hexagonal Al3P3As8 (space group P-6) | DFT (PBEsol) | D(E) averaged from about 0.4 eV below to about 0.4 eV above EF: 0.292 states/eV per atom
hexagonal ordered W0.5Mo0.5Co3 (space group P-6m2) | DFT (PBE) | magnetic moment per atom: 0.23 μB/atom
trigonal ordered InSe0.75S0.25 (space group P3m1), -0.75% biaxial strain parallel to (0001) | PBE+D3(BJ) | atomic volume: 28.1 Å³ per atom
orthorhombic WV2ReS8 (space group Pmm2) | rev-vdW-DF2 | D(E) averaged from about 0.4 eV below to about 0.4 eV above EF: 0.295 states/eV per atom
P2Te3 (space group Pnma), -1% biaxial strain in the (100) plane | DFT-LDA (remark: doubtful: the gap is so narrow that the bands may be crossed or inverted) | calculated energy band gap: 0.06 eV
Pb3C2Ge (space group I-4m2) | revPBE | atomic volume: 24.1 Å³ per atom
rhombohedral ordered Zr0.8Ti0.2O2 (space group R-3m) | B3LYP+D3(BJ)-ATM | calculated minimum direct energy gap: 4.024 eV
rhombohedral ordered LiTa0.5Nb0.5O3 (space group R-3), -3.6% strain applied along the [0001] axis | DFT (PBEsol) | directionally averaged hole effective mass (harmonic mean): 0.767 m_e | ΔE vs. the undeformed cell: 9.426 meV atom⁻¹ | uniaxial normal stress (compression negative): -7.524 GPa
GaAlBN3 (space group P3m1), at 12 GPa | GW (G0W0 from PBE) | calculated minimum direct energy gap: 5.174 eV
rhombohedral barium titanium oxide, +2% biaxial strain parallel to (0001) | DFT (PBE) | calculated energy band gap: 2.65 eV [experimental value: BaTiO3 (P4mm): band gap 3.2 eV (undoped)]
WMoO6 (space group P4/mmm) | DFT (PBE) | minimum optical phonon frequency ω_min at the Γ point (imaginary modes negative): -329.8 1/cm
MoSeTe, isolated sheet, +0.75% in-plane uniaxial strain perpendicular to the shortest lattice vector | rSCAN (remark: doubtful) | IP: 5.80 eV
trigonal ordered W0.75Mo0.25S1.75Se0.25 (space group P3m1) | GFN1-xTB (tight binding) | directionally averaged hole effective mass (harmonic mean): 0.762 m_e
rhombohedral GeAs2STe3 (space group R3m) | rev-vdW-DF2 | E_form: -0.07 eV atom⁻¹
HgPbSSe (space group Pmm2) | DFT (PBEsol) | E_form: -0.21 eV atom⁻¹
trigonal Be2SbI (space group P3m1) | DFT-LDA | E_form: 0.12 eV atom⁻¹
Rb2Cd3NiF10 (space group P-1) | PBE+U | magnetic moment per atom: 0.12 μB/atom
trigonal Cd2HgF6 (space group P-3m1), -3% biaxial strain parallel to (0001) | DFT (PBEsol) | atomic volume: 13.2 Å³ per atom
Mg3Hg3Se5S (space group Cm), +1.5% biaxial strain in the (001) plane, other dimensions held | PET-OMat-S (machine-learned potential) | ΔE vs. the undeformed cell: 3.994 meV atom⁻¹ | avg. in-plane stress (+ = tension): 1.467 GPa
orthorhombic ordered Ge1.5Si1.5N4 (space group Imm2) | DFT (PBE) | static dielectric constant: 14.7
rhombohedral ordered Ti0.8Zr0.2N (space group R-3m), pressurized to 6 GPa | DFT (PBE) | D(E) averaged from about 0.2 eV below to about 0.2 eV above EF: 0.398 states/eV per atom
YAsSe2Te, sheet | HSE06 hybrid DFT | calculated energy band gap: 1.60 eV
CuAu-type copper indium diselenide, pressurized to 2 GPa | SCAN | atomic volume: 23.6 Å³ per atom [experimental value: CuInSe2 (I-42d) at ambient pressure: volume 24.26 Å³/atom (diffraction)]
beta-elemental mercury | r2SCAN meta-GGA (remark: doubtful: it relaxed to a cell whose proportions differ from the given one's by over 8%) | atomic volume: 27.5 Å³ per atom [experimental value: Hg (P21/c): volume 45.13 Å³/atom (diffraction)]
orthorhombic Li2Si2O5 (lithium disilicate) (space group Ccc2), ε_biax = +3% in the (001) plane, all other strains zero | DFT (PBEsol) | average electron effective mass: 0.55 m_e
monoclinic ordered YSc0.5Al0.5N2 (space group P2/m) | DFT (PBE) | atomic volume: 12.5 Å³ per atom
trigonal ordered In0.25Sc0.5Al0.25N (space group P3m1) | MACE-MPA-0 (machine-learned potential) | E_form: -1.12 eV atom⁻¹
monoclinic Li2IrO3 (lithium iridate) (space group C2/m), +2% strain applied along the [001] axis | HSE06@PBE (remark: doubtful: the step to a band edge, which was taken from another method's bands, may not hold here) | calculated energy band gap: 1.66 eV
PbGe7 (space group Pmm2) | PET-OMat-S (machine-learned potential) | minimum optical phonon frequency ω_min at the Γ point (imaginary modes negative): 39.39 1/cm
hexagonal ordered Ta0.5Nb0.5WS2Se2 (space group P-6m2) | DFT-LDA | D(E) averaged from about 0.4 eV below to about 0.4 eV above EF: 0.395 states/eV per atom
berthierite (FeSb2S4), -1.2% biaxial strain parallel to (001) | PBE0 | calculated minimum direct energy gap: 2.799 eV
trigonal CaNbAsO6 (space group P312) | HSE06@PBE | calculated energy band gap: 4.11 eV